DFT results

formula & symmetry & system & theory & remark & result & experimental value \\
\hline
1T'-MoTe$_{2}$ & - & - & r2SCAN+rVV10 & doubtful: it includes the strain energy of another functional's geometry & E$_{form}$ -0.28 eV per atom & formation enthalpy = -84 kJ/mol (powder, 298.15 K, quoted from O'Hare and Hope) \\
rubidium lutetium selenide (RbLuSe$_{2}$) & R$\bar{3}$m, No. 166 & $\mathrm{As_{Se}}$ center, substitution level 1/14 & DFT-PBE & - & cell spin magnetic moment 0.992 Bohr magnetons; highest spin moment of any atom 0.253 Bohr magnetons & - \\
PtPdSi2 & Pmc21 & (010) surface, 12.2 Å film & DFT-PBEsol & doubtful: it includes the strain energy of another functional's geometry & surface formation energy 2.22 J/m2 & - \\
HgZnSeTe & P3m1 & (11-20) surface, 6.5 Å film & HSE06+D3(BJ) & - & calculated energy gap 2.14 eV & - \\